Calculated properties

DFT (PBEsol) gives ordered CdS$_{0.5}$Se$_{0.5}$ [Pm] (uniaxially strained by -1.5% along [100]) a lattice constant a of 7.196 angstrom, a lattice constant b of 4.248 angstrom, a lattice constant c of 13.80 angstrom, a theoretical density of 5.288 g/cc, a mean nearest-neighbour (NN) spacing of 2.550 angstrom and a d$_{min}$(Cd–first shell) of 2.518 angstrom.
DFT (PBEsol) predicts that ordered Sn$_{0.5}$Si$_{0.125}$Ge$_{0.375}$ [P3m1] has a lattice constant a of 4.294 angstrom, a lattice constant c of 14.05 angstrom, a theoretical density of 5.333 g/cc, a mean nearest-neighbour (NN) spacing of 2.622 angstrom, a d$_{min}$(Sn–first shell) of 2.591 angstrom and a distance from Sn to its farthest first-shell neighbor of 2.659 angstrom.
DFT (PBE) gives Cd2 Mg1 Te4 Zn1 [I$\bar{4}$] a lattice constant a of 6.480 angstrom, a lattice constant c of 12.96 angstrom, a theoretical density of 5.037 g/cc and a mean nearest-neighbour (NN) spacing of 2.748 angstrom.
DFT (PBE) predicts that Al1 As2 Ga2 P1 [I$\bar{4}$m2] has a lattice constant a of 4.005 angstrom, a lattice constant c of 16.97 angstrom, a theoretical density of 4.237 g/cc, a mean nearest-neighbour (NN) spacing of 2.440 angstrom, a d$_{min}$(P–first shell) of 2.412 angstrom and a distance from P to its farthest first-shell neighbor of 2.412 angstrom.
DFT (PBE) gives Au1 K4 Mg2 Ni6 [R$\bar{3}$m] a lattice constant a of 5.333 angstrom and a lattice constant c of 34.37 angstrom.
DFT (PBEsol) predicts that Mn2PtGa [Pmmm] has a lattice constant a of 2.748 angstrom, a lattice constant b of 3.755 angstrom, a lattice constant c of 5.250 angstrom, a theoretical density of 11.49 g/cc and a mean nearest-neighbour (NN) spacing of 2.620 angstrom.
r2SCAN meta-GGA gives Sr$_{2}$AlTaO$_{6}$ (strontium aluminum tantalate) [P4/mmm] (pressurized to 8 GPa) a lattice constant a of 3.886 angstrom, a lattice constant c of 7.688 angstrom, a theoretical density of 6.853 g/cc, a mean nearest-neighbour (NN) spacing of 2.054 angstrom, a d$_{min}$(Ta–first shell) of 1.943 angstrom and a distance from Ta to its farthest first-shell neighbor of 1.944 angstrom.
DFT (PBE) predicts that MgZn5O6 [Cm] (-0.8% biaxial strain in the (001) plane) has a lattice constant a of 11.90 angstrom, a lattice constant b of 3.268 angstrom, a lattice constant c of 7.824 angstrom, a theoretical density of 5.041 g/cc, a mean nearest-neighbour (NN) spacing of 1.993 angstrom and a d$_{min}$(O–first shell) of 1.974 angstrom.
DFT (PBE) predicts that TiTa2Si6 [C222] has a lattice constant a of 4.770 angstrom, a lattice constant b of 8.292 angstrom, a lattice constant c of 6.597 angstrom, a theoretical density of 7.360 g/cc, a mean nearest-neighbour (NN) spacing of 2.572 angstrom and a d$_{min}$(Si–first shell) of 2.554 angstrom.
PBE+D3(BJ) predicts that In8 S3 Se3 Te2 [P3m1] has a lattice constant a of 4.052 angstrom, a lattice constant c of 33.39 angstrom, a theoretical density of 5.269 g/cc, a mean nearest-neighbour (NN) spacing of 2.664 angstrom, a d$_{min}$(Se–first shell) of 2.664 angstrom and a distance from Se to its farthest first-shell neighbor of 2.669 angstrom.
DFT (PBE) gives SrSnO3 [P4/mbm] (-0.8% biaxial strain in the (001) plane) a lattice constant a of 5.699 angstrom, a lattice constant c of 4.204 angstrom, a theoretical density of 6.186 g/cc, a mean nearest-neighbour (NN) spacing of 2.183 angstrom, a d$_{min}$(Sr–first shell) of 2.617 angstrom and a distance from Sr to its farthest first-shell neighbor of 2.849 angstrom. Experimentally, unstrained SrSnO3 (orthorhombic, Pnma) has a density of 6.56 g/cm³ (powder, X-ray density).
PBE+D3(BJ) gives VSnS4 [C2/m] a lattice constant a of 12.49 angstrom, a lattice constant b of 3.449 angstrom, a lattice constant c of 6.264 angstrom, a theoretical density of 4.226 g/cc, a mean nearest-neighbour (NN) spacing of 2.407 angstrom and a cell angle beta (conventional cell) of 119.8 degrees.
PBE+D3(BJ) gives Mo1 Se3 Y1 [P3m1] a lattice constant a of 3.947 angstrom, a lattice constant c of 9.523 angstrom, a theoretical density of 5.451 g/cc, a mean nearest-neighbour (NN) spacing of 2.555 angstrom, a d$_{min}$(Y–first shell) of 2.735 angstrom and a distance from Y to its farthest first-shell neighbor of 2.896 angstrom.
DFT (PBEsol) gives Al1 Co1 Cu1 [Imma] (pressurized to 12 GPa) a lattice constant a of 4.503 angstrom, a lattice constant b of 4.617 angstrom, a lattice constant c of 6.605 angstrom, a theoretical density of 7.230 g/cc, a mean nearest-neighbour (NN) spacing of 2.410 angstrom and a d$_{min}$(Co–first shell) of 2.308 angstrom.
r2SCAN meta-GGA gives beta-sodium disulfide a lattice constant a of 4.443 angstrom, a lattice constant c of 10.18 angstrom, a theoretical density of 2.101 g/cc, a mean nearest-neighbour (NN) spacing of 2.510 angstrom and a min. NN distance for Na of 2.782 angstrom. In the lab, it shows a = 4.494, c = 10.228 Å (X-ray rotation and powder photographs) and a density of 2.05 g/cm³ (β, Li2O2 type).
r2SCAN+D3(BJ) predicts that Pt3 S1 Se7 Ti1 [Pm] has a lattice constant a of 6.246 angstrom, a lattice constant b of 3.652 angstrom, a lattice constant c of 11.25 angstrom, a theoretical density of 7.879 g/cc, a mean nearest-neighbour (NN) spacing of 2.467 angstrom and a cell angle beta (conventional cell) of 90.40 degrees.